Calculated properties

| Crystal | Space group | System | Theory | Remark | Result | measured |
|---|---|---|---|---|---|---|
| orthorhombic ordered Rb0.75K0.25H | Cmmm | - | OFR2 | - | atomic volume 24.9 Å3/atom | - |
| orthorhombic SnPb3STeSe2 | Pmm2 | +1% uniaxial deformation along [100] | PBEsol | - | atomic volume 28.9 Å3/atom | - |
| AgBi3S6 | P-1 | - | PET-OMAD-S (machine-learned potential) | - | formation energy per atom -0.22 eV per atom | - |
| cubic Au3NbSe4 | P-43m | - | LDA | - | softest optical mode frequency at q = 0 (negative if unstable) 26.18 cm^-1 | - |
| rhombohedral Hg7Se2Te5 | R3m | - | PET-MAD-S 1.6 (machine-learned potential) | - | atomic volume 33.9 Å3/atom | - |
| orthorhombic Nb5Ni | Cmmm | under 20 GPa | r2SCAN | - | maximum first-shell Ni–neighbour separation r_max 3.203 Å; volumetric change -8.812 % | - |
| beta-PbO2 | P4_2/mnm | -2.4% biaxial strain parallel to (100) | HSE06 | - | atomic volume 13.7 Å3/atom | unstrained PbO2 (P42/mnm): volume = 13.87 Å³/atom (diffraction) |
| Ga4AlSb4As | I-4m2 | - | LDA | - | Debye temperature derived from elastic moduli 283.0 K | - |
| tetragonal Zn2SiO4 | I-42m | - | AM05 | - | m_e* 0.35 m0 | - |
| trigonal TiWNi2Zn2 | P-3m1 | - | MS0 | - | atomic volume 12.8 Å3/atom | - |
| monoclinic HfV3S3Se5 | Pm | - | rVV10 | - | DOS near E_F (about ±0.4 eV) 0.594 states/eV per atom; spin polarization around the Fermi energy 62.45 %; G_H 22.28 GPa; isotropic Young's modulus in the Voigt–Reuss–Hill (VRH) scheme 56.26 GPa; largest local spin magnetic moment μ_spin 1.162 μ_B; isotropic Poisson ratio (VRH) 0.262 | - |
| zinc-blende AlAs | F-43m | -2% biaxial strain parallel to (111) | PBEsol | - | strain energy 9.504 meV per atom; mean in-plane stress σ_∥ (positive = tensile) -3.358 GPa | - |
| tetragonal Al3Zr | P4/mmm | cell parameters taken from Mg3Zr | LDA | - | DOS near E_F (about ±0.2 eV) 0.814 states/eV per atom; Fermi velocity averaged over the Fermi surface 4.000 10⁵ m/s | - |
| tetragonal Pb6CdS7 | I4/mmm | - | r²SCAN+rVV10 | - | formation energy per atom -0.73 eV per atom | - |
| orthorhombic Cu2GeSSe2 | Cmc2_1 | - | r2SCAN | doubtful | orientationally averaged effective hole mass (harmonic average) 1.022 m0 | - |
| rhombohedral KClF6 | R-3 | - | SevenNet-l3i5 (machine-learned potential) | doubtful | compression modulus 22 GPa | - |
| tetragonal Ta8Al | I4/mmm | - | LDA | - | DOS near E_F (about ±0.2 eV) 1.065 states/eV per atom | - |
| orthorhombic ordered Mg0.2Cd0.2Zn0.6Se | Imm2 | - | PBEsol | doubtful | average electronic part of the relative permittivity 6.904; directionally averaged long-wavelength refractive index 2.627 | - |
| TiIrNiGe | I-4m2 | - | r2SCAN | - | formation energy per atom -0.57 eV per atom | - |
| cubic InN | - | under uniaxial strain of +2.4% in the [111] direction, other dimensions fixed | HSE06 | - | computed minimum direct band gap 0.349 eV | unstrained InN (zincblende, F-43m): band gap = 0.61 eV (direct) |
| rhombohedral ordered Ca2NBr0.5I0.5 | R-3m | - | PBEsol | - | Debye temperature derived from elastic moduli 371.3 K | - |
| rhombohedral Hf2In2N | R-3m | - | PBEsol | - | DOS near E_F (about ±0.2 eV) 0.376 states/eV per atom | - |
| monoclinic Pb2SnSTeSe | C2 | - | AM05 | doubtful: the cell and its end members may not have kept one structure | ΔE_mix vs. Imm2 Pb2SnSSe2 and Imm2 Pb2SnSTe2 14.32 meV per atom | - |
| tetragonal Rh2AgCu3 | P4/mmm | cell parameters taken from Rh2AgZn3 | AM05 | - | total magnetic moment per atom 0.22 μ_B/atom | - |
| zinc-blende BP | F-43m | -1% uniaxial deformation along [110] | CHGNet 0.3.0 (machine-learned potential) | - | strain energy 0.206 meV per atom; uniaxial stress σ (positive in tension) -0.606 GPa | - |
| orthorhombic RuIr3 | Cmmm | - | WC | - | DOS near E_F (about ±0.2 eV) 0.902 states/eV per atom; Fermi velocity averaged over the Fermi surface 6.508 10⁵ m/s | - |
| hexagonal CrS | P6_3/mmc | - | PBEsol | not the ground state | formation energy per atom -0.52 eV per atom | CrS (phase not stated): formation enthalpy = -155.64 kJ/mol (298 K) |
| In5GaAs4Sb2 | C222 | - | r2SCAN | - | density 5.550 g/cc; mean nearest-neighbour (NN) spacing 2.620 Å; lattice parameter a 6.185 Å; unit-cell parameter b 18.55 Å; cell parameter along the c axis 6.190 Å; avg. distance from As to its 4 NNs 2.628 Å | - |
| HfZrTiTeSe5 | P1 | on the lattice of HfZrTiTeS5 | r²SCAN+D3(BJ) | - | DOS near E_F (about ±0.2 eV) 0.149 states/eV per atom | - |
| tetragonal ScHf2NbO8 | I-4 | - | optB86b-vdW | - | computed minimum direct band gap 3.499 eV | - |
| Ba4As2HBr | R-3m | +3% biaxial strain in the (0001) plane, other dimensions held | PBEsol | - | computed minimum direct band gap 1.293 eV | - |
| YZrGe | P4/nmm | - | vdW-DF3-opt2 | - | atomic volume 22.6 Å3/atom | - |